Calculated properties

According to DFT (PBEsol), Ga4AlSb4As in I-4m2 has an average volume per atom of 27.5 A^3/atom.

Experiment gives unstrained VB2 (P6/mmm) a volume of 7.82 Å³/atom (diffraction). At the HSE06 hybrid DFT level, AlB2-type vanadium diboride in P6/mmm (uniaxial strain ε = -1.5% along [0001]) shows an average volume per atom of 7.5 A^3/atom.

According to DFT (PBEsol), SiGe3S4Se4 in P1 has an average high-frequency dielectric constant of 6.870 and a long-wavelength index of refraction (isotropic average) of 2.621.

At the DFT (PBEsol) level, MgTlBiCl6 in P312 (-2.4% biaxial strain parallel to (11-20)) shows a min. optical phonon freq. at Γ (imag. as negative) of 22.50 cm^-1, an average high-frequency dielectric constant of 3.658 and a long-wavelength index of refraction (isotropic average) of 1.913.

At the DFT-LDA level, Pb5SSeTe3 in R3m shows a calculated Eg^dir of 0.354 eV.

According to r2SCAN meta-GGA, Ba2SrAg in P4/mmm has a theoretical density of 4.142 g/cm3, a ⟨dNN⟩ of 3.685 Å, a lattice constant a of 4.163 Å, a lattice constant c of 10.88 Å and a mean distance d_avg of the 8 nearest atoms from the Ag site of 3.526 Å.

At the r2SCAN meta-GGA level, LiAg2Cu2 in Cmcm shows a theoretical density of 8.168 g/cm3, a ⟨dNN⟩ of 2.610 Å, a lattice constant a of 3.839 Å, a b of 19.30 Å, a lattice constant c of 3.838 Å and a mean nearest-neighbour (NN) distance of silver for a coordination number of 12 of 2.796 Å.

According to r2SCAN meta-GGA, Cd2SnO4 in Pbam (+0.75% uniaxial strain along [001]) (remark: without LO-TO splitting) has a maximum zone-center phonon frequency (no LO-TO splitting) of 609 cm^-1.